Crystal	Space group	System	Theory	Result	observed
monoclinic Ti$_{2}$NiNaF$_{11}$	C2/m, monoclinic	-	DFT-r2SCAN	net spin moment 0.13 Bohr magnetons per atom	-
monoclinic BiKSSe	Cm, monoclinic	-	DFT-HSE06	energy relative to the R3m ordering with 33% unlike pairs 3.508 meV/atom	-
orthorhombic AgPt$_{2}$PdO$_{6}$	Cmmm, orthorhombic	+2.4% biaxial strain in the (001) plane	AM05	volume 11.9 A^3/atom	-
trigonal In$_{6}$N$_{4}$PAs	P3m1, trigonal	-1% biaxial strain in the (0001) plane	DFT-r2SCAN	lattice parameter a 3.702 Å; c-axis length 18.93 Å; calculated density 6.287 g/cm3; average nearest-neighbor distance ⟨d$_{NN}$⟩ 2.230 Å; shortest bond length from P to its first coordination sphere 2.434 Å; maximum first-shell bond length around phosphorus 2.567 Å	-
InSe	I4/mmm	-0.5% biaxial strain in the (001) plane	DFT-PBEsol	density of states within about 0.2 eV of the Fermi energy 0.176 states/eV per atom; average v$_{F}$ 5.124 10⁵ m/s; total energy per atom referenced to zero strain 0.512 meV/atom; direction-averaged in-plane stress σ$_{ip}$ (positive for tension) -0.642 GPa	-
AlB4N5	I-4m2	-0.5% biaxial strain in the (100) plane	DFT-PBEsol	total energy per atom referenced to zero strain 0.961 meV/atom; direction-averaged in-plane stress σ$_{ip}$ (positive for tension) -4.443 GPa	-
β-cobalt	-	spins parallel	DFT-r2SCAN	volume 10.9 A^3/atom	Co (Fm-3m): volume 11.13 Å³/atom (291 K, diffraction)
tetragonal BiIn$_{4}$As$_{2}$Sb	P$\bar{4}$m2, tetragonal	-	MACE-MPA-0 (machine-learned potential)	formation energy -0.12 eV atom⁻¹	-
orthorhombic ordered W$_{0.75}$Mo$_{0.25}$N	Pmm2, orthorhombic	-	DFT-PBEsol	density of states within about 0.4 eV of the Fermi energy 0.516 states/eV per atom; total energy with respect to the Imm2-ordered phase -0.553 meV/atom	-
CaC2	P-1	-	DFT (LDA)	lowest q = 0 optical phonon frequency ν$_{opt}$ (minus sign if imaginary) 261.6 1/cm	-
tetragonal GaZnPdPt	P4mm, tetragonal	-	optB86b-vdW	formation energy -0.55 eV atom⁻¹	-
Ga3Al2N4As	Cm	-	DFT-PBEsol	calculated density 5.159 g/cm3; average nearest-neighbor distance ⟨d$_{NN}$⟩ 1.982 Å; lattice parameter a 10.95 Å; b-axis lattice constant 3.310 Å; c-axis length 8.120 Å; lattice parameter β (conventional cell) 120.4 deg	-